{"compound": "PbPtBr6", "space_group": "R-3m, rhombohedral", "method": "SevenNet-l3i5 (machine-learned potential)", "remark": "doubtful: it relaxed to a cell whose proportions differ from the given one's by over 8%", "elastic stiffness constant C44 [GPa]": 10.77, "ν_VRH": 0.331, "speed of sound (longitudinal, polycrystalline) [km s⁻¹]": 2.128, "transverse sound velocity v_t of the polycrystalline aggregate [km s⁻¹]": 1.069, "Debye temperature (elastic) [K]": 107.8}
{"compound": "Mg6LuSc", "space_group": "P-6m2, hexagonal", "method": "PET-OMAD-S (machine-learned potential)", "elastic stiffness constant C44 [GPa]": 21.59}
{"compound": "face-centered cubic palladium", "method": "DFT (PBE)", "elastic stiffness constant C44 [GPa]": 63.56, "ν_VRH": 0.382, "speed of sound (longitudinal, polycrystalline) [km s⁻¹]": 4.419, "transverse sound velocity v_t of the polycrystalline aggregate [km s⁻¹]": 1.935, "Debye temperature (elastic) [K]": 261.9, "expt.": "C44 71.7 GPa (single crystal), Poisson's ratio 0.393 (polycrystal, 291 K, pure, cast), longitudinal speed of sound 4.68 km/s (polycrystal), transverse speed of sound 1900 m/s, or 1.9 km/s (fcc), Debye temperature 274 K (fcc)"}
{"compound": "Ti2TaAg3", "space_group": "P4/mmm, tetragonal", "method": "SevenNet-l3i5 (machine-learned potential)", "elastic stiffness constant C44 [GPa]": 64.06}
{"compound": "gold", "space_group": "Fm-3m, cubic", "method": "r2SCAN meta-GGA", "elastic stiffness constant C44 [GPa]": 28.84, "ν_VRH": 0.438, "speed of sound (longitudinal, polycrystalline) [km s⁻¹]": 3.138, "transverse sound velocity v_t of the polycrystalline aggregate [km s⁻¹]": 1.044, "Debye temperature (elastic) [K]": 135.5, "expt.": "C44 40 GPa (single crystal), Poisson's ratio 0.44 (polycrystal, 295 K), longitudinal speed of sound 3240 m/s (293 K, hard drawn), transverse speed of sound 1220 m/s, or 1.22 km/s, Debye temperature 165 K (compiled low-temperature limit)"}
{"compound": "TaHfC2", "space_group": "P-6m2", "method": "PET-OMAD-S (machine-learned potential)", "elastic stiffness constant C44 [GPa]": 161.5, "ν_VRH": 0.254, "speed of sound (longitudinal, polycrystalline) [km s⁻¹]": 5.840, "transverse sound velocity v_t of the polycrystalline aggregate [km s⁻¹]": 3.356, "Debye temperature (elastic) [K]": 491.6}
{"compound": "NiAgCo2", "space_group": "P4mm", "method": "SevenNet-0 (machine-learned potential)", "elastic stiffness constant C44 [GPa]": 73.93, "ν_VRH": 0.369, "speed of sound (longitudinal, polycrystalline) [km s⁻¹]": 4.384, "transverse sound velocity v_t of the polycrystalline aggregate [km s⁻¹]": 1.996, "Debye temperature (elastic) [K]": 288.7}
{"compound": "KBiRu2O6", "space_group": "P4/mmm, tetragonal", "method": "MACE-MPA-0 (machine-learned potential)", "elastic stiffness constant C44 [GPa]": 57.58, "ν_VRH": 0.341, "speed of sound (longitudinal, polycrystalline) [km s⁻¹]": 5.737, "transverse sound velocity v_t of the polycrystalline aggregate [km s⁻¹]": 2.817, "Debye temperature (elastic) [K]": 404.4}